Calculated properties

[optB88-vdW] TaPtS₄ [P2/m, No. 10], at 1.5 GPa: mean density of states in a window of roughly ±0.2 eV centred on E_F = 0.574 states/eV per atom
[PBE+D3(BJ)] Sn2S3Se [Pm], +3% biaxial strain in the (100) plane: cell length a = 5.661 Å, b-axis lattice constant = 3.820 Å, unit-cell parameter c = 6.608 Å, crystal density = 4.794 g cm⁻³, ⟨d_NN⟩ = 2.633 Å, d_min(Se–first shell) = 2.721 Å
[rSCAN] PtNiSi₄ [R-3m, No. 166], at 2.5 GPa: computed band-gap energy = 0.0 eV
[MACE-MPA-0 (machine-learned potential)] RhCo₆Ni₅ [P3m1, No. 156], ε_[0001] = +1.6%, uniaxial: strain energy per atom = 2.774 meV atom⁻¹, uniaxial stress σ (positive in tension) = 4.867 GPa
[revTPSS] WNbSiGe [Pmm2, No. 25] (remark: doubtful: it includes the strain energy of another functional's geometry): E_f = -0.2 eV/atom
[MACE-MPA-0 (machine-learned potential)] ZrGeSi2S8 [I-4]: softest optical mode frequency at q = 0 (negative if unstable) = 39.14 1/cm
[PBEsol] MnP-type PtGe [Pnma]: mean density of states in a window of roughly ±0.2 eV centred on E_F = 0.256 states/eV per atom
[r²SCAN] HfTiTe₄ [Cmmm, No. 65]: crystal density = 6.668 g cm⁻³, ⟨d_NN⟩ = 2.766 Å, cell length a = 9.601 Å, b-axis lattice constant = 9.709 Å, unit-cell parameter c = 3.937 Å, average distance from the Te site to its 3 nearest neighbors = 2.805 Å
[SevenNet-0 (machine-learned potential)] K₃BiNb₂O₉ [P4mm, No. 99]: V/N = 14 A^3/atom
[PBE] GeTi₃O₈ [Pmmm, No. 47]: hole effective mass (harmonic mean over directions) = 2.183 m₀
[r²SCAN] Pb2TiVO6 [Pmm2] (remark: doubtful: it includes the strain energy of another functional's geometry): E_f = -2.3 eV/atom
[SevenNet-l3i5 (machine-learned potential)] MgCdIn₄O₈ [F-43m, No. 216]: bulk modulus B_0 = 134 GPa
[GW (G0W0@PBE)] cubic perovskite LaAlO₃, (111) plane strained biaxially by -1%: computed band-gap energy = 4.8 eV; vs measured: unstrained LaAlO3 (perovskite, R-3c): band gap 5.6 eV
[PBE] B₆P [R-3m, No. 166], at 3 GPa: V/N = 9 A^3/atom
[PBEsol] Li₂Ta₄O₁₁ [R-3c, No. 167]: computed lowest direct band-gap energy E_dir = 3.596 eV
[PBEsol] TaNbCN [R3m, No. 160]: V/N = 11 A^3/atom
[PET-OMAD-S (machine-learned potential)] SnSi₃C₄ [P3m1, No. 156], (0001) plane strained biaxially by +1.5%: V/N = 12 A^3/atom
[GW (G0W0@PBE)] ZrTi₃O₈ [P2/m, No. 10], (010) plane strained biaxially by -3%: computed band-gap energy = 3.5 eV
[SevenNet-l3i5 (machine-learned potential)] LaB₆ [Pm-3m, No. 221]: bulk modulus B_0 = 177 GPa; vs measured: bulk modulus 170 GPa (200 K, from elastic constants)
[PBEsol] Ti₆GaSb [P-6m2, No. 187] (remark: doubtful: it includes the strain energy of another functional's geometry): E_f = -0.4 eV/atom
[rev-vdW-DF2] GeS [R3m, No. 160], -3% biaxial strain parallel to (0001), zero out-of-plane strain: ⟨d_NN⟩ = 2.523 Å, d_min(Ge–first shell) = 2.523 Å, longest Ge–neighbour distance in the first coordination sphere = 2.523 Å
[PBE] ZrSnO4 [P-3m1], +1.5% biaxial strain in the (0001) plane, other dimensions held: computed band-gap energy = 2.0 eV
[PBEsol] Mg2Pb [Fm-3m]: bulk modulus B_0 = 39 GPa; vs measured: bulk modulus 38.6 GPa (Voigt average from measured stiffnesses)
[HSE03] CoNiBr₄, two-dimensional structure: VBM depth below vacuum = 7.0 eV
[PBEsol] MgO, (111) plane strained biaxially by +1.5%: softest optical mode frequency at q = 0 (negative if unstable) = 368.8 1/cm, average high-frequency dielectric constant = 3.198, static refractive index n(0) averaged over directions = 1.788, birefringence Δn (n_e − n_o) = -0.008; vs measured: unstrained MgO (Fm-3m): electronic permittivity 2.95 (table mostly at 300 K); unstrained MgO (periclase, Fm-3m): refractive index 1.74 (visible light)
[PBE] RuFeTe₂Se₂ [P2/m, No. 10], (100) plane strained biaxially by +1.5% (remark: doubtful; without LO-TO splitting): ω_max(Γ) = 277 1/cm
[PET-OMat-S+D3(BJ) (machine-learned potential)] GaAl₄PAs₄ [R3m, No. 160]: single-crystal elastic constant C44 = 36.20 GPa, Hill-averaged Poisson ratio = 0.266, Vickers hardness (empirical model) = 6.219 GPa, longitudinal sound speed in the polycrystalline material = 5.838 km/s, v_t (polycrystal) = 3.296 km/s, Θ_D (elastic) = 388.0 K
[LDA] SiGe [P3m1, No. 156], ε_[11-20] = +1.2%, uniaxial: strain energy per atom = 1.444 meV atom⁻¹, uniaxial stress σ (positive in tension) = 1.863 GPa
[SCAN] magnesiochromite (MgCr₂O₄), ε_[111] = -2.4%, uniaxial (remark: not the ground state): net magnetic moment μ = 0.9 μ_B/atom
[PBE+U] K₄NiV₂O₆ [C2/m, No. 12]: cell length a = 9.301 Å, b-axis lattice constant = 6.409 Å, unit-cell parameter c = 8.212 Å, interaxial angle β in the conventional cell = 90.20 °
[r²SCAN] 8H-SiC, input structure in space group P63mc: V/N = 10 A^3/atom; vs measured: volume 10.34 Å³/atom (8-layer polytype, diffraction)
[rev-vdW-DF2] AgPO₃ [R3m, No. 160] (remark: doubtful): unit-cell parameter c = 7.799 Å